First-principles data

* FeCoP<sub>2</sub> in No. 14: r2SCAN density ρ 6.57 g/cm³, E<sub>hull</sub> (compound itself excluded from the hull) 17 meV/atom, E<sub>coh</sub> per atom 4.51 eV/atom, density of states at the Fermi level 0.23 per eV per atom
* La<sub>4</sub>BiO<sub>4</sub>I in No. 123: HSE06 density ρ 6.75 g/cm³, E<sub>hull</sub> (compound itself excluded from the hull) 44 meV/atom
* K<sub>2</sub>Cu<sub>2</sub>ThS<sub>4</sub> in No. 12: HSE06 calculated energy gap 1.9 eV; vs measured: optical gap = 2.17 eV (at an unstated temperature, by optical spectroscopy)
* Tb<sub>4</sub>Sc<sub>3</sub>Se<sub>7</sub> in No. 166: r2SCAN r2SCAN logarithmically averaged phonon energy ħω_log 9.7 meV, clean-limit London penetration depth 50 nm, r2SCAN superconducting coherence length in the clean limit 67 nm, relative width of the superconducting gap distribution on the Fermi surface (r2SCAN functional) 63 %, r2SCAN product λ⟨ω²⟩ of EPC constant and mean square phonon frequency 153 meV²
* Sc4Zr3O12 in R3, (21-31) surface: r2SCAN specific surface energy 1.1 J/m^2
* RuBe3 in Pnma: r2SCAN net magnetic moment μ 0.0 μ_B/atom
* K4Pr2Se3S4 in P2, start: r²SCAN: GW (G0W0@r²SCAN) (remark: 4f levels left out) calculated energy gap 2.2 eV
* Zr<sub>5</sub>Si<sub>3</sub>B in No. 193: r2SCAN formation energy from the elements -0.9 eV/atom
* NbSbO<sub>5</sub> in No. 12: HSE06 calculated smallest valence-to-conduction band separation at the same k-point 4.30 eV, bandgap calculated with spin–orbit coupling (SOC) 4.13 eV, density ρ 5.14 g/cm³, E<sub>hull</sub> (compound itself excluded from the hull) 10 meV/atom
* NaCaTiTaO<sub>6</sub> in No. 4, wavelength: 365: HSE06 with independent particles α at 365 nm based on the HSE06 electronic structure 0 per μm, ε<sub>∞</sub> (HSE06-IPA) 4.27, HSE06 Abbe number 25.1
* Ba6CeO8 in Fm-3m, temperature: 300: HSE06 κ<sub>L</sub> along the highest-κ<sub>L</sub> direction (BTE, HSE06, 300 K) 1.56 W/m-K, HSE06-BTE average κ<sub>lat</sub> at 300 K with no isotope scattering 1.57 W/m-K, four-phonon scattering rate normalized to the total rate for heat-carrying phonons at 300 K (BTE at the HSE06 level) 17.0 %, MFP below which phonons contribute 50% of κ<sub>lat</sub> at 300 K (HSE06, BTE) 4.6 nm, a-axis lattice thermal conductivity at 300 K (BTE, HSE06) 1.56 W/m-K, lattice contribution to the thermal conductivity along b at 300 K (Boltzmann transport, HSE06 hybrid functional) 1.56 W/m-K
* Pt<sub>8</sub>Zn<sub>3</sub>Si<sub>5</sub> in No. 6: r2SCAN net magnetic moment μ 0.0 μ_B/atom
* TiCoRuAl in No. 216, gap: HSE06, wavelength: 365, period: 100, width: 30, height: 150: PBEsol, with independent particles index of refraction of the film at 365 nm 3.57, film k at 365 nm 3.57
* Mg2HgCdS4 in Pmn21: r2SCAN net magnetic moment μ 0.0 μ_B/atom
* Pt2TiO6 in Pnnm: r²SCAN+U net magnetic moment μ 0.0 μ_B/atom
* MgGa2GeN4 in Cmc21: r²SCAN+rVV10 volume 11 Å³ per atom